Simulation summary

| Formula | Space group | System | Theory | Remark | Result | observed |
|---|---|---|---|---|---|---|
| rhombohedral BaLi4Sb2 | R-3m, No. 166 | - | PBEsol | - | ρ_calc 4.022 g/cm^3; nearest-neighbor distance averaged over all atoms 2.888 Å; lattice parameter along the a axis 4.739 Å; unit-cell parameter c 26.03 Å; average distance from the Li site to its first coordination shell 2.910 Å | - |
| orthorhombic Zn3HgSe4 | Pmm2, No. 25 | Pmm2 ordered phase | Stillinger-Weber (force field) | - | V/N 24.0 Å³/atom | - |
| monoclinic Sr2CPNIBr | Pm, No. 6 | - | r2SCAN | - | formation energy from the elements -1.36 eV/atom | - |
| tetragonal Hf2ZrSnO8 | I-42m, No. 121 | - | PBEsol | - | hole effective mass (harmonic mean over directions) 1.456 m_e | - |
| tetragonal CrRu8 | I4/mmm, No. 139 | - | PBEsol | - | bulk elastic modulus 333 GPa | - |
| tetragonal LaZnAl2Ga | I4mm, No. 107 | - | HSE06 | doubtful: it includes the strain energy of another functional's geometry | formation energy from the elements -0.56 eV/atom | - |
| monoclinic La6In3PSe2 | C2/m, No. 12 | - | r2SCAN | - | V/N 31.6 Å³/atom | - |
| monoclinic Bi2RuFeO6 | Cm, No. 8 | - | LAK | - | density of states N(E) averaged over approximately EF ± 0.2 eV 0.218 states/eV per atom; spin polarization near the Fermi level -99.94 %; maximum spin magnetic moment on a single atom 4.110 Bohr magnetons | - |
| ZrTaNbMoS8 | Cm | - | MS0 | - | density of states N(E) averaged over approximately EF ± 0.4 eV 0.489 states/eV per atom | - |
| trigonal GaSb5Te9 | P3m1, No. 156 | - | r2SCAN | - | density of states N(E) averaged over approximately EF ± 0.4 eV 0.190 states/eV per atom | - |
| tetragonal Nb2Mn4GeSi | P4/mmm, No. 123 | - | PBEsol+SOC | - | density of states N(E) averaged over approximately EF ± 0.2 eV 0.939 states/eV per atom; maximum spin magnetic moment on a single atom 0.387 Bohr magnetons; largest single-atom μ_orb (magnitude) 0.028 Bohr magnetons | - |
| trigonal HfTi2SiC4 | P3m1, No. 156 | - | LAK | - | formation energy from the elements -0.29 eV/atom | - |
| rhombohedral TiNb2Ir4Al | R-3m, No. 166 | - | r2SCAN | - | ρ_calc 13.87 g/cm^3; nearest-neighbor distance averaged over all atoms 2.595 Å; lattice parameter along the a axis 4.400 Å; unit-cell parameter c 22.06 Å; mean Ir-site bond distance (CN = 8) 2.724 Å | - |
| MoCoPd2 | P4/mmm | - | EAM (force field) | - | bulk elastic modulus 170 GPa | - |
| triclinic C6H12Se2 | P-1, No. 2 | at 0.5 GPa | rVV10 | - | V/N 9.9 Å³/atom | - |
| monoclinic Al5GaPBi2Sb3 | Cm, No. 8 | - | SevenNet-0 (machine-learned potential) | without LO-TO splitting | maximum zone-center phonon frequency (no LO-TO splitting) 359 cm^-1 | - |
| Hf2VSi2 | P4/mbm | - | SCAN | - | V/N 16.2 Å³/atom | - |
| NiAs-type NbS | P63/mmc | -2.25% uniaxial strain along [11-20] | PBEsol | - | V/N 15.0 Å³/atom | unstrained NbS (P63/mmc): volume = 15.42 Å³/atom (diffraction) |
| Y2AgZn4Ga3 | P-4m2 | - | PET-OMat-S (machine-learned potential) | without LO-TO splitting | maximum zone-center phonon frequency (no LO-TO splitting) 247 cm^-1 | - |
| Ta2W2Co | I4/mmm | - | PET-OMat-S (machine-learned potential) | not the ground state | shear modulus (VRH average) 77.76 GPa; VRH-averaged elastic modulus E 210.1 GPa; elastic stiffness c11 345.4 GPa; elastic stiffness c12 193.0 GPa; elastic stiffness c13 174.3 GPa; elastic stiffness c33 337.4 GPa | - |
| hexagonal WTiCrC3 | P-6m2, No. 187 | P-6m2 configuration, 0% heteroatomic pairs | r2SCAN-L | doubtful: it includes the strain energy of another functional's geometry | formation energy from the elements -0.12 eV/atom | - |
| tetragonal Ta3Ir4Co | P4/mmm, No. 123 | lattice parameters set to Ta3Ir4Al values | r2SCAN | - | nearest-neighbor distance averaged over all atoms 2.718 Å; mean Co-site bond distance (CN = 12) 2.697 Å | - |
| tetragonal GeSe2 | P41212, No. 92 | - | r2SCAN | - | hole effective mass (harmonic mean over directions) 0.674 m_e | - |
| In8AlGaP6As4 | C2 | - | r2SCAN | - | mean As-site bond distance (CN = 4) 2.584 Å | - |
| AuPbAs | P213 | - | r2SCAN | - | Voigt-Reuss-Hill Poisson ratio ν_VRH 0.398; longitudinal wave speed cL in a polycrystal 2.903 km s⁻¹; S-wave velocity of the polycrystalline material 1.195 km s⁻¹; ΘD (elastic) 139.9 K | - |
| hexagonal UCo6Ge6 | P6/mmm, No. 191 | uniaxial [11-20] strain of +2.4% | MACE-MPA-0 (machine-learned potential) | - | V/N 13.8 Å³/atom | - |
| cubic VMnFeIn | F-43m, No. 216 | - | MS-PBEl | doubtful | formation energy from the elements -0.01 eV/atom | - |
| tetragonal Zn8Si | I4/mmm, No. 139 | - | PBEsol | - | formation energy from the elements 0.08 eV/atom | - |
| orthorhombic CaSnO2 | Pmmn, No. 59 | - | rev-vdW-DF2 | - | electron effective mass m* 0.46 m_e | - |
| Pt2Ni3Ge4 | P3m1 | - | PBEsol | - | bulk elastic modulus 167 GPa | - |
| rhombohedral Ga5Al3As8 | R3m, No. 160 | R3m configuration, 12% heteroatomic pairs | PBEsol | - | V/N 22.8 Å³/atom | - |
| chalcopyrite AgAlSe2 | I-42d, No. 122 | (001) plane strained biaxially by -0.5% | SevenNet-l3i5 (machine-learned potential) | - | V/N 25.3 Å³/atom | unstrained AgAlSe2 (I-42d): volume = 23.83 Å³/atom (diffraction) |